First-principles data

Cr3Si-type PtV3, +2.4% (001) biaxial strain
functional: MEAM (force field)
V/N: 14.3 Å³/atom
measured: unstrained PtV3 (Pm-3n): volume = 13.89 Å³/atom (diffraction)

Cu4Ti3 (I4/mmm, #139), [001] axis strained uniaxially by -1%
functional: MACE-MPA-0 (machine-learned potential)
V/N: 14.0 Å³/atom
measured: unstrained Cu4Ti3 (I4/mmm): volume = 13.86 Å³/atom (diffraction)

half-Heusler CoMnTe
functional: rMS-RPBEl
V/N: 16.5 Å³/atom

Au3Ag (I4/mmm)
functional: r2SCAN
V/N: 17.5 Å³/atom